Computed values

HSE06 gives rhombohedral B5PAsSb3 (No. 160) (biaxially strained by +0.75% in the (10-10) plane) a V/N of 15.9 Å3/atom.

PBEsol gives delta-SnAu (uniaxial strain ε = +3% along [1-100]) a V/N of 22.7 Å3/atom. As measured, unstrained SnAu (P63/mmc) has a volume of 22.35 Å³/atom (diffraction).

r2SCAN predicts that KTlI2 (R3m) has a V/N of 44.7 Å3/atom.

PBEsol+D3 gives tetragonal HgK2SiSe4 (No. 121) a V/N of 25.6 Å3/atom.

LDA gives Cd5S4Te (I-4m2) a V/N of 26.1 Å3/atom.

PBEsol gives tetragonal RuSrBa2O6 (No. 87) (remark: not the ground state) a V/N of 15.2 Å3/atom.

PBEsol predicts that orthorhombic Au2PdTi (No. 59) has a V/N of 15.7 Å3/atom.

r2SCAN gives chalcopyrite MgSiAs2 a V/N of 23.4 Å3/atom.

r2SCAN predicts that tetragonal GeSi2 (No. 141) has a V/N of 20.9 Å3/atom.

SevenNet-l3i5 (machine-learned potential) predicts that rhombohedral MnCaSi2O6 (No. 148) has a V/N of 13.2 Å3/atom. As measured, MnCaSi2O6 (C2/c) has a volume of 11.48 Å³/atom (diffraction).

r2SCAN+rVV10 predicts that tetragonal PdNb6W (No. 139) has a V/N of 17.2 Å3/atom.

r2SCAN predicts that beta-SbO2 has a V/N of 12.9 Å3/atom. Measurements on it find a volume of 12.66 Å³/atom (diffraction).